Computed values

NbZrS₂Te₂, 2D form, isotropic in-plane strain of +2.4% by LDA → calculated band-gap energy 0.00 eV
Li (Im-3m) by LDA → calculated band-gap energy 0.00 eV; vs measured: band gap 0 eV (bcc, a metal, no gap)
ScBN2 (Pna21) by PBE → calculated band-gap energy 1.81 eV
rock-salt SrSe (Fm3̄m, #225) by HSE06 → calculated band-gap energy 3.03 eV; vs measured: band gap 3.81 eV (NaCl structure, 2 K, indirect, X-Gamma)
Ag₃Zn₃InSn intermetallic (Pm, #6) by PBE → calculated band-gap energy 0.00 eV
HgBi₂TiO₆ (mercury bismuth titanium oxide) (P4mm, #99), under 4 GPa pressure by PBE+D3(BJ) → calculated band-gap energy 1.95 eV
MoSiC₂ (P3m1, #156), (0001) in-plane biaxial strain of +1.6% by PBE → calculated band-gap energy 0.00 eV
HgSiCS (P3m1, #156) by PBEsol (remark: doubtful: the gap is so narrow that the bands may be crossed or inverted) → calculated band-gap energy 0.10 eV
MgZnO₂ (magnesium zinc oxide) (P3m1, #156), (0001) in-plane biaxial strain of -1.5% by PBEsol → calculated band-gap energy 1.70 eV; vs measured: MgZnO2 (alloy, P63mc): band gap 4.5 eV (film)
Rb₂CsScF₆ (rubidium cesium scandium fluoride) (I4/m, #87), biaxially strained by +2.4% in the (110) plane, cell otherwise fixed by LDA → calculated band-gap energy 5.53 eV
In₂GaAlO₆ (indium gallium aluminum oxide) (Cm, #8), +1.5% [010] uniaxial strain by PBE+D3 → calculated band-gap energy 1.98 eV
GaSbO₄ (P3₁21, #152), in the unit cell of GaAsO₄ by PBE0@PBE → calculated band-gap energy 4.40 eV